formula  space group  case  functional  remark  volume [Å^3/atom]  expt.
Li2O  Pnma  +1.5% uniaxial strain along [001]  r2SCAN meta-GGA  -  7.6  unstrained Li2O (Fm-3m): volume 8.26 Å³/atom (diffraction)
GaAl4N2P3  R3m  -0.8% biaxial strain in the (10-10) plane  DFT (PBEsol)  -  16.1  -
triclinic C4H10Te  #1  -  PET-OMat-S+D3(BJ) (machine-learned potential)  -  9.8  -
monoclinic ordered Zr0.5Ti0.5S2  #10  biaxial ε_∥ = +3%, (100) plane  rev-vdW-DF2  -  21.7  -
tetragonal ErCoC  #131  +0.8% [100] uniaxial strain  r2SCAN meta-GGA  doubtful: the cells may be in different spin or electronic states, so their differences needn't come from the stated change  14.8  -
rhombohedral vanadium ditelluride  #160  at 0.5 GPa  r2SCAN+D3(BJ)  -  25.2  VTe2 (C2/m) at ambient pressure: volume 24.47 Å³/atom (diffraction)
alpha-PbO2-type germanium dioxide  -  biaxial ε_∥ = -2%, (010) plane  MS-B86bl  -  9.1  unstrained GeO2 (P42/mnm): volume 9.26 Å³/atom (diffraction)
C6H4ClNO  P21  +1% biaxial strain in the (100) plane  rVV10  -  11.6  -
orthorhombic YbRuO3  #62  -  SevenNet-0 (machine-learned potential)  -  11.3  -
tetragonal Ti2CrGa2  #127  -  PET-OMat-S (machine-learned potential)  -  15.5  -
tetragonal K2AgBr7  #139  -  DFT (PBEsol)  -  33.7  -
Mg3Cu2Cd2P4  P-3m1  -  DFT (PBEsol)  -  17.3  -
In4Ga2Te3Se3  P3m1  +2.4% biaxial strain in the (0001) plane  r2SCAN+D3(BJ)  -  31.7  -
tetragonal Hf4CoNi3Ge4  #121  biaxial ε_∥ = +1%, (001) plane  DFT (PBEsol)  -  15.2  -
orthorhombic La2Y2PtCu3  #25  Pmm2-type order, 25% pairs of dissimilar atoms  r2SCAN meta-GGA  -  23.5  -
hexagonal Pt2PbSi2  #194  -  DFT-LDA  -  18.0  -
tetragonal CsMg4Bi3  #123  -  PET-OMat-S (machine-learned potential)  -  34.9  -
monoclinic Ru3Pt2Ag  #8  biaxial ε_∥ = -0.5%, (001) plane  r2SCAN meta-GGA  -  14.6  -
monoclinic cadmium metatantalate  #12  -  HSE06 hybrid DFT  -  13.5  -
monoclinic Y2Pt6Al  #12  biaxial ε_∥ = +0.75%, (001) plane  PET-OMat-S (machine-learned potential)  -  18.4  -
MgZrGa6  Cm  -  DFT (PBEsol)  -  17.0  -
trigonal TlZnSbBr6  #149  -  PET-OMAD-S (machine-learned potential)  -  33.3  -
orthorhombic ordered Cd0.8Zn0.2S0.8Te0.2  #44  -  r2SCAN meta-GGA  -  25.9  -
Yb4SiSe3  Cmmm  -  DFT (PBEsol)  -  23.5  -